Simulation summary

* hexagonal C40 titanium disilicide, biaxially strained by -2% in the (10-10) plane: HISS atomic volume 13.2 Å3/atom; vs experimental value: unstrained TiSi2 (Fddd): volume 14.14 Å³/atom (diffraction)
* tetragonal CaAuIn3 in I4mm: DFT (PBEsol) atomic volume 24.7 Å3/atom
* rhombohedral Zn2Hg3SSe4 in R3m: DFT (r2SCAN) atomic volume 26.1 Å3/atom
* tetragonal Co4PtNi4 in I4/mmm, [100] axis strained uniaxially by -2.4%: DFT (PBEsol) atomic volume 10.8 Å3/atom
* rhombohedral zinc cyanamide (ZnCN2) in R-3m: DFT (r2SCAN) atomic volume 10.6 Å3/atom; vs experimental value: ZnCN2 (I-42d): volume 13.16 Å³/atom (293 K, diffraction)
* fcc copper, [001] axis strained uniaxially by -1.5%: DFT (r2SCAN) atomic volume 11.4 Å3/atom; vs experimental value: unstrained Cu (Fm-3m): volume 11.49 Å³/atom (180 K, diffraction)
* hexagonal CoGaO3 in P6_3/mmc: DFT (r2SCAN) atomic volume 9.7 Å3/atom
* tetragonal Fe5Co2Ni in I4/mmm: DFT (PBEsol) atomic volume 11.0 Å3/atom
* 1T-SiTe2 in P-3m1, -1.2% uniaxial strain along [1-100]: r2SCAN+D3(BJ) atomic volume 27.7 Å3/atom
* rhombohedral molybdenum triboride (MoB3) in R-3m: hybrid DFT (HSE06) atomic volume 9.0 Å3/atom
* tetragonal K2BaPtO4 in I-4m2, biaxially strained by +2% in the (001) plane: WC atomic volume 17.6 Å3/atom
* rhombohedral Pb3SiC6 in R3m: BEEF-vdW atomic volume 15.5 Å3/atom
* urea phase IV (CH4N2O), P = 2 GPa: PBEsol+D3(BJ) atomic volume 7.1 Å3/atom
* Hg3Zn2S5 in I-4m2: DFT (PBEsol) atomic volume 22.8 Å3/atom
* NaZnSb in P4/nmm, -1.5% biaxial strain in the (001) plane: MACE-MPA-0 (machine-learned potential) atomic volume 24.9 Å3/atom; vs experimental value: unstrained NaZnSb (P4/nmm): volume 24.61 Å³/atom (diffraction)
* rhombohedral Fe3CoS6 in R-3: PET-OMat-S (machine-learned potential) atomic volume 14.5 Å3/atom
* Ta3Zr3VBi2 in P-62m: r2SCAN+SOC atomic volume 20.8 Å3/atom
* trigonal AlSiO3 in P-31m, biaxially strained by +0.5% in the (0001) plane: DFT (PBEsol) atomic volume 10.9 Å3/atom
* orthorhombic Cu3Co4Ni5 in Pmm2, P = 15 GPa: EAM (force field) atomic volume 10.4 Å3/atom
* NaCu2VS4 in P-42m, +1.2% uniaxial strain along [110]: hybrid DFT (HSE06) atomic volume 25.5 Å3/atom
* trigonal PtIrNi in P3m1: hybrid DFT (HSE06) (remark: doubtful) atomic volume 14.0 Å3/atom
* orthorhombic Ag2CuInS4 in Ama2: PET-OMat-S (machine-learned potential) atomic volume 22.4 Å3/atom
* MgNi2Te3 in P6322, -0.8% biaxial strain in the (0001) plane: DFT (PBEsol) atomic volume 20.0 Å3/atom
* trigonal InAl5P2As4 in P3m1, P = 1 GPa: hybrid DFT (HSE06) atomic volume 22.6 Å3/atom
* monoclinic Sc6As4TeS in C2/m, [001] axis strained uniaxially by -1%: DFT (r2SCAN) atomic volume 20.7 Å3/atom
* hexagonal ordered VSe1.5Te0.5 in P-6m2: rev-vdW-DF2 atomic volume 21.2 Å3/atom
* trigonal Mo3Co2NiSi3 in P3m1, [1-100] axis strained uniaxially by +2%: HISS atomic volume 13.8 Å3/atom
* orthorhombic TiCr2NbO8 in C222: SOGGA atomic volume 11.3 Å3/atom
* monoclinic C2H4N4 in P2_1/c: vdW-DF-cx atomic volume 10.2 Å3/atom; vs experimental value: volume 10.23 Å³/atom (200 K, diffraction)
* orthorhombic Sn7C in Pmm2: DFT (r2SCAN) atomic volume 29.6 Å3/atom
* VNbCN in C2/m, at 12 GPa: PET-MAD-S 1.6 (machine-learned potential) atomic volume 9.7 Å3/atom
* tetragonal Tl2NaSbO4 in I-4: DFT (r2SCAN) (remark: doubtful: it relaxed to a cell whose proportions differ from the given one's by over 8%) atomic volume 19.5 Å3/atom